First-principles data

Mo$_{4}$Si$_{10}$V in I4/mmm, at a pressure of 5 GPa by DFT-PBEsol -> calculated VBM–CBM gap 0.0 eV
SnHfO4 in Cmmm by PBE0@PBE -> calculated VBM–CBM gap 4.9 eV
FMn$_{7}$NaO$_{7}$ in P3m1, uniaxially strained by +1.6% along [0001], zero transverse strain by DFT-PBE (remark: not the ground state) -> calculated VBM–CBM gap 0.0 eV
GeS$_{2}$ (germanium(IV) sulfide) in Ibam, (001)-plane biaxial strain: -2.4% by SCAN -> calculated VBM–CBM gap 2.1 eV [measured: unstrained GeS2 (phase not stated): band gap 3.4 eV]
Se$_{2}$SnZn, isolated sheet by PBE0@PBE -> calculated VBM–CBM gap 2.7 eV
rock-salt NaBr in Fm-3m by HSE06@PBE -> calculated VBM–CBM gap 5.3 eV [measured: band gap 7.5 eV (rock-salt, approximate)]
KCuH3 in I4/mcm, +2.4% uniaxial strain along [110] by PBE+D3(BJ) (remark: doubtful: this method may have relaxed the cell to another structure than the given one) -> calculated VBM–CBM gap 0.2 eV
stannite CuGaS$_{4}$Zn$_{2}$ by DFT-r2SCAN -> calculated VBM–CBM gap 1.7 eV
Cd$_{2}$O$_{6}$SnTi in R3, (0001)-plane biaxial strain: +1% by LAK -> calculated VBM–CBM gap 2.9 eV
HfSSe in P3m1, uniaxial strain ∥ [0001]: -1.5% by DFT (LDA) -> calculated VBM–CBM gap 0.3 eV
SnZnSi2O6 in C2/c by HSE06@PBE -> calculated VBM–CBM gap 4.2 eV
CoSiW in Amm2, uniaxial strain ∥ [010]: +1.6% by rSCAN -> calculated VBM–CBM gap 0.0 eV
Al$_{3}$Au$_{3}$Ni$_{2}$ in P4mm by DFT-PBEsol -> calculated VBM–CBM gap 0.0 eV
Cs2SnBr4Cl2 in I4/mmm by DFT-HSE06 -> calculated VBM–CBM gap 2.6 eV
Rb2AuMnCl6 in P-3m1 by DFT-r2SCAN -> calculated VBM–CBM gap 0.0 eV
ordered Ga$_{0.5}$Al$_{1.5}$O$_{3}$ in R-3, (0001)-plane biaxial strain: +1% by HSE06@PBE -> calculated VBM–CBM gap 6.3 eV [measured: Ga0.5Al1.5O3 (alloy, R-3c): band gap 7.88 eV (film, XPS energy-loss onset)]